* AgCu2In (F-43m): PBEsol lattice parameter a 6.234 Å, density ρ 9.592 g/cm3, average nearest-neighbor distance 2.699 Å
* Pb4SnSe5 (I4/mmm), -3% biaxial strain in the (001) plane: PET-OMat-S (machine-learned potential) energy difference ΔE with respect to the unstrained lattice 22.43 meV/atom, average in-plane normal stress (+ tensile, − compressive) -4.410 GPa
* AlIr (R-3m): PBE mean atomic volume 14.4 Å3/atom
* titania(B), +2.4% equibiaxial strain in (001), other strain components zero: PBEsol (remark: doubtful) hole conductivity effective mass (directional harmonic mean) 3.900 mₑ [lab value: unstrained TiO2 (anatase, I41/amd): hole mass 0.8 m_e]
* CoPdNi (P3m1), -3% equibiaxial strain in (11-20): SevenNet-0 (machine-learned potential) energy difference ΔE with respect to the unstrained lattice 22.85 meV/atom, average in-plane normal stress (+ tensile, − compressive) -9.635 GPa
* Zn5Pb (R32): PET-OMAD-S (machine-learned potential) elastic stiffness coefficient c11 84.68 GPa, elastic stiffness coefficient c12 80.10 GPa, elastic stiffness coefficient c13 44.39 GPa, elastic stiffness coefficient c33 68.57 GPa, elastic stiffness coefficient c44 20.55 GPa
* Ga3AsSb2 (P3m1), using the Al3AsSb2 cell parameters: PBE average nearest-neighbor distance 2.591 Å, mean distance between the gallium site and the 4 closest atoms 2.630 Å
* HfZr2N3 (I4/mmm): PBEsol DOS near EF (about ±0.4 eV) 0.302 states/eV per atom, configurational energy (Cmcm ordering taken as zero) -1.710 meV/atom
* KBiCl4, atomically thin sheet: PBEsol electron affinity χ 4.71 eV
* NbWO5 (Pmmm): PBEsol (remark: doubtful) mean distance between the niobium site and the 5 closest atoms 1.942 Å
* W3Ge2Si4 (Cm), +2.25% biaxial strain in the (100) plane, other dimensions held: r²SCAN average in-plane normal stress (+ tensile, − compressive) 11.42 GPa
* zinc silicon nitride (ZnSiN2) (P-6m2), at 6 gigapascals: PBE+D4 mean atomic volume 10.9 Å3/atom
* ordered Ba0.5Sr0.5TiO3 (Cm): PBEsol (remark: without LO-TO splitting) ω_max(Γ) 732 1/cm
* ordered Mg1.5Zn0.5SiO4 (R-3m), +2.4% equibiaxial strain in (0001): PBEsol hole conductivity effective mass (directional harmonic mean) 1.417 mₑ
* Sc4In2AlN7 (R3m), +0.75% [0001] uniaxial strain: PET-OMat-S (machine-learned potential) mean atomic volume 11.6 Å3/atom
* ordered Sr0.5Ca0.5NbO3 (P4/mmm): r²SCAN mean atomic volume 13.0 Å3/atom
* Pt3Cd7 (Im-3m): PET-OMAD-S (machine-learned potential) bulk modulus 89 GPa
* matlockite PbFCl: PBE min. optical phonon freq. at Γ (imag. as negative) 37.53 1/cm
* ordered In0.5Al0.5As0.5Sb0.5 (Pmm2): PBEsol min. optical phonon freq. at Γ (imag. as negative) 53.94 1/cm
* ZrTiCrN3 (P3m1): LDA (remark: not the ground state) DOS near EF (about ±0.2 eV) 0.416 states/eV per atom, spin polarisation near the Fermi level 6.09 %, maximum site-projected spin moment 1.855 μ_B
* boron nitride (BN) (P-6m2): LDA mean atomic volume 8.7 Å3/atom [lab value: BN (F-43m): volume 5.91 Å³/atom (diffraction)]
* ilmenite-type sodium bismuthate(V): rSCAN theoretical electronic band gap 1.57 eV [lab value: optical gap 2.6 eV (at an unstated temperature)]
* Eu2Pd3AuSi4 (P-4m2): PBE+U mean atomic volume 18.7 Å3/atom
* K2NiF4-type Sr2ZrO4: HSE06@PBE theoretical Eg^dir 5.314 eV